C₁₄H₁₂Cl₆Si₂ in P1̄, at a pressure of 0.5 GPa by HSE06+D3 => longest distance from H to its first shell of neighbours 1.096 Å, change in volume -4.747 %
Gd₂Ni₈AlGe in Immm by DFT-PBEsol => density of states within about 0.4 eV of the Fermi level 0.652 states/eV per atom, spin polarisation near the Fermi level 1.69 %, largest spin moment on one atom 6.957 μB
selenium trioxide in Cmcm by OFR2 (remark: doubtful) => hole mass (harmonic mean over directions) 4.614 m_e
Pd₁₂AuGe₃ in P4/mmm by PET-OMat-S (machine-learned potential) (remark: without LO-TO splitting) => highest zone-center phonon 209 cm-1
antifluorite potassium hexabromoosmate, under uniaxial strain of +2% in the [111] direction by DFT-PBEsol => volume 29.7 Å³/atom [measured: unstrained K2OsBr6 (Fm-3m): volume = 30.35 Å³/atom (diffraction)]
PdSe₆Br₂ in P1̄ by B3LYP => calculated band gap 1.84 eV
rocksalt zinc oxide, under uniaxial strain of +0.75% in the [001] direction by rigid-ion Morse (force field) => volume 9.1 Å³/atom [measured: unstrained ZnO (P63mc): volume = 11.90 Å³/atom (298 K, diffraction)]
C₁₄H₂₄Pb₂ in C2/m by HSE06+D3 => volume 11.1 Å³/atom
MgY2Ag in P4mm by DFT-HSE06 => density of states within about 0.4 eV of the Fermi level 0.826 states/eV per atom
Sn₂S₃Se in P1̄, (001) in-plane biaxial strain of -1.2% by rev-vdW-DF2 => volume 23.9 Å³/atom
Zr₁₀CrW in P1̄, (001) in-plane biaxial strain of -0.8% by DFT-PBEsol => volume 20.4 Å³/atom
cobalt metaphosphate in P3̄1m by DFT-PBEsol (remark: not the ground state) => magnetic moment 0.33 μB/atom
Mg₃HgZnS₅ in R3m by PET-MAD-S 1.6 (machine-learned potential) => formation energy -1.24 eV/atom
Rh₄Sb₄SeS₃ in R3 by DFT-r2SCAN => volume 19.0 Å³/atom
KMg4Bi3 in R-3m by MACE-MPA-0 (machine-learned potential) => formation energy -0.31 eV/atom
Ba₂SBr₂ in R3̄m, in the unit cell of Pb₂SBr₂ by r2SCAN+rVV10 => mean distance to the nearest neighbour 3.078 Å, mean distance from the Ba site to its 6 nearest neighbours 3.082 Å
FePd₆Ni₂ in Fmmm, (001) in-plane biaxial strain of +1.2% by DFT-PBEsol => volume 13.5 Å³/atom
Ca₅In₄Sn in P4/mmm by MACE-MPA-0 (machine-learned potential) => shear modulus (Hill average) 18.88 GPa, Young's modulus (Hill average) 47.32 GPa, elastic constant C11 45.59 GPa, elastic constant C12 24.97 GPa, elastic constant C13 25.24 GPa, elastic constant C33 45.67 GPa
Mn₅CoIn₆ in Immm by SevenNet-0 (machine-learned potential) (remark: without LO-TO splitting) => highest zone-center phonon 234 cm-1
BeNaAgSiSe₄ in I4̄, I4̄ chemical order, 33% hetero-pairs by DFT-HSE06 => energy relative to the I-4 order with 100% unlike pairs 92.05 meV/atom
PtI2Br in C2/c, +1% biaxial strain in the (001) plane by MACE-MPA-0 (machine-learned potential) => energy relative to the unstrained cell 0.219 meV/atom, mean in-plane stress, positive in tension 0.099 GPa
C₂H₆Hg in P2₁/c, at a pressure of 0.5 GPa by r2SCAN+D3(BJ) => lattice constant a 3.791 Å, density 4.212 g/cm³, mean distance to the nearest neighbour 1.203 Å, shortest distance from Hg to its first shell of neighbours 2.102 Å, longest distance from Hg to its first shell of neighbours 2.102 Å, change in volume -4.930 %
In2Ga4PSb5 in P3m1 by BEEF-vdW => formation energy -0.10 eV/atom
copper by DFT-r2SCAN => bulk modulus 163 GPa [measured: bulk modulus = 133 GPa (298 K)]
Pt4GeTe5 in R-3m, +2.4% biaxial strain in the (11-20) plane by DFT-HSE06 => calculated band gap 0.00 eV
TiAgAl₃ in P3m1, at a pressure of 5 GPa by PBEsol+DMFT => largest lasting moment of a d shell in the paramagnet 0.265 μB, largest instantaneous moment of a d shell 1.710 μB, mass enhancement of the quasiparticles 1.164
WSTe in Cm by DFT-r2SCAN (remark: doubtful: it includes the strain energy of another functional's geometry) => formation energy -0.45 eV/atom
YFeGa in P4/nmm by PBEsol+SOC => density of states within about 0.2 eV of the Fermi level 0.814 states/eV per atom
rhombohedral LaNiO₃, +2.4% strain along the [11̄00] axis, no transverse cell relaxation by DFT-r2SCAN => mean distance to the nearest neighbour 2.047 Å, shortest distance from Ni to its first shell of neighbours 1.935 Å, longest distance from Ni to its first shell of neighbours 1.952 Å
BaOsFeO₆ in P3̄1m by DFT-PBEsol => formation energy -1.57 eV/atom
SnWSe₄ in C2/m by r2SCAN+rVV10 => formation energy -0.33 eV/atom
CsKTi₂O₁₂I₂ in C2 by PET-MAD-S 1.6+D3(BJ) (machine-learned potential) => volume 16.4 Å³/atom